Simulation summary

Formula; Space group; Case; Method; Result; measured
ordered Si0.5Ge0.25Sn0.25; R3m; +2.4% uniaxial deformation along [1-100]; rVV10; lowest ω_opt(Γ) (< 0 if imaginary) 59.67 cm⁻¹; -
KLaTi2O6; I-42m; in the KLaZr2O6 lattice; PBEsol; computed band gap 1.67 eV; -
TiOCl; -; nanosheet, +2.4% in-plane biaxial strain; MACE-MPA-0 (machine-learned potential); "strain energy per atom 9.663 meV atom⁻¹; average in-plane stress (tensile positive) 2.870 N/m"; -
CdZn4S4Se; R3m; -; PBEsol; "lattice parameter a 3.885 angstrom; c 48.01 angstrom; calculated density 4.614 g/cc; ⟨d_NN⟩ 2.350 angstrom"; -
Ba2ZrPbO6; I4/m; (001) in-plane biaxial strain of -0.8%; r²SCAN; m_e* 0.37 mₑ; -
CdZn3O4; P3m1; -; PBEsol; formation energy -1.34 eV/atom; -
BaTeO3; P2_1/m; -; HSE06@PBE; computed band gap 3.67 eV; optical gap 3.8 eV (from a Tauc plot for direct transitions, at an unstated temperature, by diffuse reflectance, on a powder)
ordered Ga0.5Al0.5Sb; Cm; (001) in-plane biaxial strain of +1%; PBE; "longest Al bond length in the first coordination shell 2.881 angstrom; lattice strain Δd/d_0 of the (001) planes -0.933 %"; -
VTaNbC3; P-3m1; P-3m1 configuration, 0% heteroatomic pairs; rSCAN; computed band gap 0.00 eV; -
Hg6S2SeTe3; Cm; in the Cd6S2SeTe3 lattice; LDA; computed band gap 0.00 eV; -
GeSc2TeS3; Imm2; (001) in-plane biaxial strain of +1.2%; PET-OMat-S (machine-learned potential); volume 23.6 A^3/atom; -
Rb2CaZnF6; P4/mmm; -; PET-MAD-S 1.6+D3(BJ) (machine-learned potential); volume 15.6 A^3/atom; -
CoPt3Ni2Cu6; Pmm2; -; PBE; "density of states N(E) averaged over approximately E_F ± 0.4 eV 0.802 states/eV per atom; spin polarization near E_F -22.95 %; highest spin moment of any atom 1.685 μB"; -
TiMoSe2S2; P-6m2; (0001) in-plane biaxial strain of -3%; PBE+D3(BJ); "lattice parameter a 3.175 angstrom; c 12.49 angstrom; calculated density 5.574 g/cc; ⟨d_NN⟩ 2.458 angstrom; minimum first-shell distance around Se 2.511 angstrom; longest Se bond length in the first coordination shell 2.511 angstrom"; -
ScGe2SbS5; -; nanosheet; HSE06; computed band gap 1.18 eV; -
Mg2MoN2Cl; P-6m2; -; PBEsol; density of states N(E) averaged over approximately E_F ± 0.2 eV 0.437 states/eV per atom; -